Computed values

Mn<sub>2</sub>CoSn (#216), -1.2% axial strain in the [111] direction | HSE03 | magnetic moment per atom 2.27 μ_B/atom [expt.: unstrained Mn2CoSn (F-43m): saturation moment per atom = 0.745 μB (polycrystal, 5 K, SQUID)]
ordered Mg<sub>0.5</sub>Zn<sub>0.5</sub>Hf<sub>0.5</sub>Ti<sub>0.5</sub>N<sub>2</sub> (#10), under biaxial strain of +2.4% in the (001) plane, other dimensions fixed | AM05+U+SOC | theoretical minimum direct energy gap 0.693 eV
RbCaSbCl<sub>6</sub> (#149) | HSE06 (remark: without LO-TO splitting) | highest-frequency Γ mode without LO–TO splitting 251 cm^-1
YZr<sub>2</sub>Rh<sub>3</sub> (#123) | PBEsol (remark: without LO-TO splitting) | highest-frequency Γ mode without LO–TO splitting 196 cm^-1
K2Ag2Cd2SeS3 (P1) | optB88-vdW | average volume per atom 26.2 Å3/atom
Ti<sub>3</sub>NbIr<sub>2</sub> (#65) | WC | electronic density of states near the Fermi level (within about 0.2 eV) 0.549 states/eV per atom
TaNiCuAl (F-43m) | WC | electronic density of states near the Fermi level (within about 0.2 eV) 0.476 states/eV per atom | mean Fermi velocity ⟨v<sub>F</sub>⟩ 4.416 10⁵ m/s | G<sub>H</sub> 60.90 GPa | E<sub>VRH</sub> 165.5 GPa | elastic modulus C<sub>11</sub> 234.1 GPa | elastic modulus C<sub>12</sub> 176.0 GPa
Bi4SeTe5 (R-3m), +0.8% uniaxial strain along [1-100] | r²SCAN+rVV10 | theoretical electronic band gap 0.50 eV
RbY<sub>2</sub>InS<sub>4</sub> (#187) | PBEsol | electron band mass 0.75 m₀
Cd4Br5Cl3 (Pm) | rVV10 | electron band mass 0.27 m₀
Ba<sub>3</sub>Br<sub>2</sub>Cl<sub>4</sub> (#38) | HSE06 | theoretical electronic band gap 5.52 eV
Ba<sub>2</sub>SnO<sub>4</sub> (#55) | r²SCAN+D3(BJ) | m<sub>h</sub>* (harmonic average over directions) 1.727 m₀
Ag2HgSiSeTe3 (Cm) | r²SCAN | average volume per atom 30.1 Å3/atom
Na<sub>2</sub>PbGeTe<sub>2</sub>Se<sub>2</sub> (#42) | r²SCAN | average volume per atom 28.5 Å3/atom
Ti<sub>3</sub>VC<sub>2</sub>Ge<sub>2</sub> (#156) | PBEsol | electronic density of states near the Fermi level (within about 0.2 eV) 0.561 states/eV per atom | G<sub>H</sub> 111.5 GPa | E<sub>VRH</sub> 276.7 GPa | elastic modulus C<sub>11</sub> 297.2 GPa | elastic modulus C<sub>12</sub> 110.1 GPa | elastic modulus C<sub>13</sub> 117.1 GPa
CaZn<sub>2</sub>Ge<sub>2</sub> (#12), keeping the SrZn<sub>2</sub>Ge<sub>2</sub> lattice | HSE06 | theoretical electronic band gap 0.00 eV